Calculations on orthorhombic VOClBr (Imm2, #44) with PBE+D3(BJ) yield a volume of 19.5 Å³/atom.

Calculations on trigonal CoAgCu2 (P3m1, #156) with r2SCAN yield a volume of 13.0 Å³/atom.

With PBE, we obtain for tetragonal CsLiTeO4 (I-4, #82) a volume of 21.4 Å³/atom.

With SevenNet-l3i5 (machine-learned potential), we obtain for orthorhombic Cs2Au2I5Br (Fmm2, #42) a volume of 43.0 Å³/atom.

Calculations on monoclinic Cd6TeSSe4 (Cm, #8) with r2SCAN yield a volume of 29.3 Å³/atom.

With LDA, we obtain for orthorhombic VIrO4 (Cmmm, #65) a volume of 10.0 Å³/atom.

With LDA, we obtain for Al2PbGeI2 (P3m1) a volume of 26.7 Å³/atom.

Calculations on rhombohedral AlInGa2S6 (R3, #146) with PW91 yield a volume of 19.5 Å³/atom.

With r2SCAN+D3(BJ), we obtain for monoclinic InBr3 (C2/m, #12) a volume of 31.3 Å³/atom. As measured, InBr3 (C2/m) has a volume of 30.33 Å³/atom (diffraction).

With PBEsol, we obtain for rhombohedral Mg2CdZn3O6 (R3, #146) a volume of 12.5 Å³/atom.

With PET-OMat-S (machine-learned potential), we obtain for orthorhombic ZrV2W3Si3 (Amm2, #38) a volume of 15.2 Å³/atom.

Calculations on cubic NaLiSiH6 (F-43m, #216) with r2SCAN yield a volume of 9.4 Å³/atom.

With EAM (force field), we obtain for orthorhombic Co2Cu3 (Immm, #71) a volume of 11.6 Å³/atom.

With PBEsol, we obtain for monoclinic GeHfSn2Si2N8 (Pm, #6) a volume of 13.8 Å³/atom.

With PBEsol, we obtain for Ag2In5 (C2/m) a volume of 22.2 Å³/atom.

With PBEsol, we obtain for orthorhombic Ta2VC3 (Immm, #71) a volume of 10.3 Å³/atom.

With LDA, we obtain for zircon-type HfSiO4 a volume of 10.5 Å³/atom. As measured, it has a volume of 10.73 Å³/atom (diffraction).

With PBEsol, we obtain for trigonal KNaTeO3 (P3, #143) a volume of 17.3 Å³/atom.

With PBEsol, we obtain for β-brass (CuZn) (Pm-3m, #221) a volume of 12.2 Å³/atom. In experiments on it, the volume is 12.77 Å³/atom (diffraction).

With PBE, we obtain for alpha-quartz GeO2 (P3221) a volume of 14.3 Å³/atom. As measured, it has a volume of 13.53 Å³/atom (diffraction).

Calculations on NiZnAs2Te2 (Pmn21) with PBEsol yield a volume of 24.4 Å³/atom.

With PET-OMAD-S (machine-learned potential), we obtain for In3GaPAs3 (Pmm2) a volume of 26.1 Å³/atom.

With r2SCAN, we obtain for orthorhombic Sc2InN3 (Immm, #71) a volume of 11.8 Å³/atom.

Calculations on monoclinic Sc3InGa2N6 (C2/m, #12) with PBEsol yield a volume of 10.8 Å³/atom.

With PBE+D3(BJ), we obtain for cubic Cd4TeSe3 (P-43m, #215) a volume of 30.5 Å³/atom.

Calculations on thortveitite (Sc2Si2O7) with rigid-ion Morse (force field) yield a volume of 11.7 Å³/atom. In the lab, it shows a volume of 11.47 Å³/atom (diffraction).

With MACE-MPA-0+D3(BJ) (machine-learned potential), we obtain for monoclinic BaSe2 (C2/c, #15) a volume of 32.7 Å³/atom. Measurements on it find a volume of 33.10 Å³/atom (diffraction).

Calculations on orthorhombic Ga3AsN2 (Cmc21, #36) with PET-OMat-S (machine-learned potential) yield a volume of 14.9 Å³/atom.

With PBE, we obtain for tetragonal Mg2TeSe (P-4m2, #115) a volume of 31.2 Å³/atom.

Calculations on rock-salt AgI with PBEsol yield a volume of 26.8 Å³/atom. Experiment gives AgI (P6mm) a volume of 34.45 Å³/atom (diffraction).

Calculations on PtCu6 (C2/m) with MEAM (force field) yield a volume of 12.4 Å³/atom.

With MACE-MPA-0 (machine-learned potential), we obtain for cubic VFeSb (F-43m, #216) a volume of 16.2 Å³/atom.